DFT results

r2SCAN run on SiO2 [Ia-3d, no. 230], (111) plane strained biaxially by +0.75% (remark: without LO-TO splitting) finished: highest zone-center phonon = 1215 cm⁻¹; vs measured: unstrained SiO2 (rutile (stishovite), P42/mnm): highest zone-centre phonon = 967 cm⁻¹ (Raman scattering)
PBEsol+D3(BJ) run on NaCuIn2Se4 [Fmm2, no. 42] finished: volume = 25.9 Å³ per atom
MS-PBEl run on Mn2C [Pnnm, no. 58] finished: density of states within about 0.2 eV of the Fermi level = 0.453 states/eV per atom, spin polarisation near the Fermi level = -11.35 %, largest spin moment on one atom = 2.616 μB
MACE-MPA-0 (machine-learned potential) run on high-temperature La2WO6 finished: volume = 15.5 Å³ per atom; vs measured: volume = 15.04 Å³/atom (298 K, diffraction)
PET-OMat-S (machine-learned potential) run on ZnLi2SiTe4 [I-42m] finished: elastic constant C44 = 15.51 GPa, Poisson's ratio (Hill average) = 0.287, longitudinal speed of sound in a polycrystal = 3.381 km/s, transverse speed of sound in a polycrystal = 1.848 km/s, elastic Debye temperature = 198.7 K
r2SCAN-L run on high-temperature BaSiO3, (001) plane strained biaxially by +2.4% finished: onset of strong absorption (10 per μm) = 6.009 eV, reflectance at 589 nm = 7.455 %, refractive index at 589 nm = 1.751, extinction coefficient at 589 nm = 0.000, refractive index at 193 nm = 2.265, extinction coefficient at 193 nm = 0.335; vs measured: unstrained BaSiO3 (P212121): refractive index = 1.67
HSE06 run on Sr2NiO3F [P4/nmm, no. 129] finished: calculated band gap = 0.00 eV
PBEsol run on Zr2IrNi3Si4 [P-4m2, no. 115], +1% (001) biaxial strain, out-of-plane dimension fixed finished: density of states within about 0.2 eV of the Fermi level = 0.412 states/eV per atom
r2SCANh run on SrGeCl6 [R-3m, no. 166] finished: calculated smallest direct gap = 2.920 eV
PET-OMat-S+D3(BJ) (machine-learned potential) run on GaAlSb2 [P3m1] finished: volume = 29.0 Å³ per atom
PBEsol run on La2TaNbN4O2 [Pm, no. 6], using the Y2TaNbN4O2 cell parameters finished: hole mass (harmonic mean over directions) = 1.176 m_e
HSE06+D3 run on C4H6N4O3S2 [P-1, no. 2] finished: electron effective mass = 2.81 electron masses
HISS run on Ti4IrNiAl6 [Imm2, no. 44] finished: volume = 14.8 Å³ per atom
HSE06 run on SrAuCu4 [P-6m2, no. 187] (remark: doubtful: it includes the strain energy of another functional's geometry) finished: formation energy = -0.17 eV per atom
optPBE-vdW run on ZnAl2SiN4 [I-42m] finished: bulk modulus = 193 GPa
HSE06 run on Sc4RhCo2Hg [R-3m, no. 166] finished: magnetic moment = 0.34 μB per atom